Calculated properties

AuGa4Ru2 (I4/mmm) | DFT-r2SCAN | formation energy -0.18 eV per atom
SnWO5 (Amm2) | MACE-MPA-0 (machine-learned potential) | lowest optical phonon at the zone centre (negative if imaginary) -60.82 cm⁻¹
CdInGaSe2Te2 (C2) | PET-MAD-S 1.6 (machine-learned potential) | bulk modulus 30 GPa
BaCu (R-3m) | SevenNet-l3i5 (machine-learned potential) | volume 36.1 Å³ per atom
Na4S3Se3Zr2 (Cm) | DFT-HSE06 | volume 23.7 Å³ per atom
RbCa2Cl5 (Immm), at 6 GPa | DFT (LDA) | volume 21.9 Å³ per atom
K2SCl4I2 (I4/m) | DFT-PBEsol | elastic constant C44 5.58 GPa | highest zone-centre vibration of the computed cell 329.8 cm⁻¹ | Poisson's ratio (Hill average) 0.327 | longitudinal speed of sound in a polycrystal 2.450 km/s | transverse speed of sound in a polycrystal 1.241 km/s | elastic Debye temperature 133.7 K
AuMnS2 (R-3m) | DFT-HSE06 (remark: doubtful: it relaxed to a cell whose proportions differ from the given one's by over 8%) | formation energy -0.54 eV per atom
CrCu3Se4 (P-43m) | DFT-PBEsol | formation energy -0.28 eV per atom
CuZn3 (Pmmm) | DFT-r2SCAN | resistivity at 300 K 5.6 μΩ cm
chalcopyrite-type CuN2P, +2.4% uniaxial strain along [001], other dimensions held | DSH | theoretical band gap 4.16 eV
CaGaLa2 (P4mm) | DFT-PBEsol | formation energy -0.22 eV per atom
KLaO2 (P63/mmc) | DFT (LDA) | formation energy -2.97 eV per atom
TiP-type AsZr, at 2.5 GPa | DFT-HSE06 | volume 19.8 Å³ per atom [experimental value: AsZr (P63/mmc) at ambient pressure: volume = 20.16 Å³/atom (diffraction)]
MgRh4TiZn2 (P4/mmm) | DFT-PBEsol (remark: without LO-TO splitting) | highest zone-center phonon frequency 328 cm⁻¹
Pt2S3Se3Zr (P3m1) | r²SCAN+D3(BJ) (remark: without LO-TO splitting) | highest zone-center phonon frequency 334 cm⁻¹
F8LaSrY (C2) | DFT-r2SCAN (remark: doubtful: two programs disagree under PBEsol) | mean electron effective mass 4.63 electron masses
Au2CrO2 (P-3m1) | r²SCAN+rVV10 | volume 12.9 Å³ per atom
Ba2SrCaBi2Br2 (R3m) | DFT-PBEsol | formation energy -1.48 eV per atom
C2PtSc (P4/nmm) | DFT-HSE06 | theoretical band gap 0.00 eV
W8NbMo (P-1) | r²SCAN+SOC | formation energy -0.02 eV per atom
β-GaS (P63/mmc), +0.75% uniaxial strain along [0001] | PET-MAD-S 1.6+D3(BJ) (machine-learned potential) | volume 21.4 Å³ per atom [experimental value: unstrained GaS (P63/mmc): volume = 21.57 Å³/atom (diffraction)]
InTi2W (P4/mmm), +2% uniaxial strain along [110] | PET-OMat-S (machine-learned potential) | volume 17.9 Å³ per atom
CSiSn6 (P3m1) | DFT-PBEsol | elastic constant C33 112.2 GPa | elastic constant C44 21.65 GPa | Poisson's ratio (Hill average) 0.320 | Vickers hardness (empirical estimate) 3.185 GPa | longitudinal speed of sound in a polycrystal 3.769 km/s | transverse speed of sound in a polycrystal 1.939 km/s